r²SCAN run on L12 TaRh₃, Sr_Ta, 1 out of 8 finished: a-axis length = 3.891 angstrom, mean distance between the dopant and its 12 nearest neighbours = 2.862 angstrom, volume change per atom = 2.103 %
r²SCAN run on Y-Pt compound Y₂Pt (Pnma, orthorhombic), Pd_Pt, 1 out of 8 finished: a-axis length = 7.147 angstrom, length of lattice vector b = 4.805 angstrom, c-axis lattice parameter = 8.814 angstrom, mean distance between the dopant and its 7 nearest neighbours = 2.980 angstrom, volume change per atom = 0.181 %
r²SCAN run on ZrNi4Ga (F-43m), Cd substituting for Ga, 1 in 4 finished: a-axis length = 6.757 angstrom, mean distance between the dopant and its 16 nearest neighbours = 2.854 angstrom, volume change per atom = 1.186 %
r²SCAN run on Ta-Mo compound Ta₅Mo₃ (C2/m, monoclinic) finished: a-axis length = 10.29 angstrom, length of lattice vector b = 3.220 angstrom, c-axis lattice parameter = 9.278 angstrom
r²SCAN run on Pd2B (Pnnm), Mg substituting for Pd, 1 in 16 finished: a-axis length = 4.648 angstrom, length of lattice vector b = 5.253 angstrom, c-axis lattice parameter = 3.160 angstrom, mean distance between the dopant and its 3 nearest neighbours = 2.408 angstrom, volume change per atom = 1.319 %
HSE run on Sn₂GeSiO₈ (Imm2, orthorhombic) finished: a-axis length = 6.417 angstrom, length of lattice vector b = 6.449 angstrom, c-axis lattice parameter = 5.956 angstrom, mass density = 6.280 g/cm^3, mean distance to the closest neighbouring atom = 1.850 angstrom, shortest interatomic contact = 1.754 angstrom
r²SCAN run on HfAg₃S₄ (hafnium silver sulfide) (P4̄3m, cubic) finished: a-axis length = 6.109 angstrom
r²SCAN run on Sr-Ag compound Sr₃Ag₂ (R3̄, rhombohedral) finished: a-axis length = 10.01 angstrom, c-axis lattice parameter = 18.58 angstrom; vs expt.: a = 9.962, c = 18.61 Å (diffraction)
r²SCAN run on Ag5Cu3 (P4mm), Fe substituting for Cu (site 1 of 3), 1 in 12 finished: a-axis length = 2.870 angstrom, c-axis lattice parameter = 14.73 angstrom, mean distance between the dopant and its 13 nearest neighbours = 2.727 angstrom, volume change per atom = 0.380 %
r²SCAN run on MgCd₃S₃Se (Pm, monoclinic), I_S (site 3 of 3), 1 out of 12 finished: a-axis length = 6.859 angstrom, length of lattice vector b = 4.214 angstrom, c-axis lattice parameter = 7.329 angstrom, mean distance between the dopant and its 4 nearest neighbours = 3.001 angstrom, volume change per atom = 3.802 %
r2SCAN+rVV10 run on MoVPt₂Se₈ (molybdenum vanadium platinum selenide) (P2, monoclinic) (remark: doubtful) finished: a-axis length = 5.984 angstrom, length of lattice vector b = 6.948 angstrom, c-axis lattice parameter = 6.231 angstrom, mass density = 7.491 g/cm^3, mean distance to the closest neighbouring atom = 2.466 angstrom, lattice angle β of the conventional cell = 90.16 deg
r²SCAN run on wurtzite BP (P63mc), Mn substituting for B, 1 in 36 finished: a-axis length = 3.205 angstrom, c-axis lattice parameter = 5.337 angstrom, mean distance between the dopant and its 4 nearest neighbours = 2.203 angstrom, volume change per atom = 1.702 %
r2SCAN+D3(BJ) run on TiMo₂S₃Se₃ (Cm, monoclinic) finished: a-axis length = 12.70 angstrom, length of lattice vector b = 3.280 angstrom, c-axis lattice parameter = 9.841 angstrom, mass density = 5.414 g/cm^3, mean distance to the closest neighbouring atom = 2.448 angstrom, lattice angle β of the conventional cell = 121.0 deg
r²SCAN run on Ti-Pt compound Ti₅Pt₃ (Cmmm, orthorhombic) finished: a-axis length = 7.885 angstrom, length of lattice vector b = 8.213 angstrom, c-axis lattice parameter = 3.896 angstrom
r²SCAN run on Sc-Co-In compound ScCoIn₅ (P4/mmm, tetragonal), Ni_Co, 1 out of 4 finished: a-axis length = 4.490 angstrom, c-axis lattice parameter = 7.287 angstrom, mean distance between the dopant and its 8 nearest neighbours = 2.686 angstrom, volume change per atom = 0.239 %
r²SCAN run on La-Au-Bi compound LaAu₉Bi₂ (C2/m, monoclinic) finished: a-axis length = 9.735 angstrom, length of lattice vector b = 5.622 angstrom, c-axis lattice parameter = 9.899 angstrom